formula	space group	case	functional	remark	result	measured
CuNb3O8	P21/c	-	DFT-PBE	-	formation enthalpy -2.3 eV/atom	-
Ruddlesden-Popper strontium orthotitanate	I4/mmm	-	DFT-r2SCAN	-	cohesive energy 6.14 eV/atom	-
BaY2ZnO5	Pnma	-	r2SCAN0	of the electrons alone, at long wavelengths	refraction index 1.95; birefringence 0.0162	-
zincblende indium phosphide	F-43m	-	DFT-HSE06	-	highest Γ phonon frequency (with NAC) 345 1/cm; ωLO(q → 0) 345 1/cm	zone-centre LO phonon = 349 cm⁻¹
Sr2ZnSn2OS6	P-42_1m	-	revPBE	-	theoretical band gap Eg 1.9 eV	band gap = 3.52 eV
zinc-blende CdSe	F-43m	-	vdW-DF2	-	polycrystalline shear modulus G 12.6 GPa; isotropic Young's modulus 34.1 GPa; polycrystalline Poisson's ratio ν 0.349; c11 47.4 GPa; c12 32.9 GPa; c13 32.9 GPa	CdSe (F-43m): Young's modulus = 53 GPa (film, on GaSb (211)B substrate, nanoindentation); CdSe (P63mc): shear modulus = 15.3 GPa, Poisson's ratio = 0.37
elpasolite cesium silver antimony chloride	-	-	r2SCAN0	-	formation enthalpy -1.5 eV/atom	-
Lu	P63/mmc	-	r2SCAN+rVV10	-	magnetic moment per atom 0.6 μB/atom	-
CeRhAs	Pnma	-	DFT (LDA)	-	unit-cell edge length a 7.295 Å; b 4.310 Å; unit-cell parameter c 7.195 Å	a = 7.535, b = 4.308, c = 7.365 Å (on the paper's own axes)
lithium metagermanate	Cmc2_1	on the r2SCAN+D4 structure	DFT-r2SCAN	-	ion-clamped dielectric constant 2.87	-
Fe2BP3O12	P6_3/m	on the r2SCAN+U structure	PBE0	-	theoretical band gap Eg 4.9 eV	-
vacancy-ordered double perovskite cesium tellurium bromide	Fm-3m	-	DFT-PBEsol	-	unit-cell edge length a 10.871 Å	a = 10.919 Å (cubic)
Cr5Ge3	I4/mcm	-	r2SCANh	-	average volume per atom 15 A^3/atom	-
wurtzite beryllium oxide	-	-	PBE0	-	average volume per atom 7 A^3/atom	volume = 6.90 Å³/atom (diffraction)
alpha-AgGaO2	R-3m	-	rev-vdW-DF2	-	c33 410 GPa; c44 15.4 GPa; c66 74.6 GPa	-
rutile SnO2	P42/mnm	on the r2SCAN structure	mTASK	-	theoretical band gap Eg 2.8 eV	band gap = 3.6 eV (n-type)